We ran DFT-PBE on zinc-blende HgSe (space group No. 216) (+2.4% biaxial strain parallel to (111)) (remark: without LO-TO splitting) and found that its highest phonon wavenumber at q = 0 (without LO–TO splitting) is 108 cm-1. When unstrained HgSe (F-43m) is measured, the highest zone-centre phonon is 132 cm⁻¹ (far-infrared reflectivity).

When Ru3PtPdSi5 (space group P4mm) is calculated with MACE-MPA-0 (machine-learned potential) (remark: without LO-TO splitting), the highest phonon wavenumber at q = 0 (without LO–TO splitting) is 400 cm-1.

When ZrMoS4 (space group Cm) is calculated with GFN1-xTB (tight binding) (remark: doubtful: it relaxed to a cell whose proportions differ from the given one's by over 8%; without LO-TO splitting), the highest phonon wavenumber at q = 0 (without LO–TO splitting) is 343 cm-1.

When As<sub>2</sub>Te<sub>2</sub>S (space group No. 160) is calculated with DFT (LDA) (remark: without LO-TO splitting), the highest phonon wavenumber at q = 0 (without LO–TO splitting) is 233 cm-1.